Q: What does DFT-r2SCAN give for a (103) slab of MnAu2 (No. 139)?
A: The E_surf is 1.3 J m-2.

Q: What does DFT-r2SCAN give for a (101) slab of Ca2CeO4 (No. 55)?
A: The E_surf is 1.0 J m-2.

Task: estimate the HSEsol result for CuCdAlTe3 (No. 8).
Answer: calculated min. direct gap 1.50 eV, calculated E_g (with SOC) 1.34 eV, calculated density 5.59 g/cm³ and energy above the convex hull of competing phases 17 meV/atom

Task: estimate the DFT-r2SCAN result for Sm3Rh3Al (Cmcm).
Answer: calculated density 8.79 g/cm³, energy above the convex hull of competing phases -2 meV/atom and D(E_F) 0.49 per eV per atom

Q: What does DFT-r2SCAN give for Mg8In (No. 139)?
A: The ΔE_f is 0.0 eV atom⁻¹.

Task: estimate the r2SCAN's bands fitted to HSE06's (with spin-orbit coupling) result for Na3InO3 (P21/c) (temperature: 900, bands: hse06, carriers: electrons, doping: 19).
Answer: input bandgap (HSE06+SOC) 3.12 eV

Task: estimate the optB86b-vdW result for La2NBr2F (No. 72).
Answer: total magnetic moment per atom 0.0 μB/atom

Q: What does DFT-r2SCAN give for zinc monoselenide (temperature: 300)?
A: The κ_L,c(300 K) from DFT (r2SCAN) + phonon BTE is 19.66 W m-1 K-1 and the relative increase in r²SCAN κ_lat at T = 300 K on removing phonon-isotope scattering is 6.15 %.
Measurements on it find a thermal conductivity of 19 W/(m K) (300 K).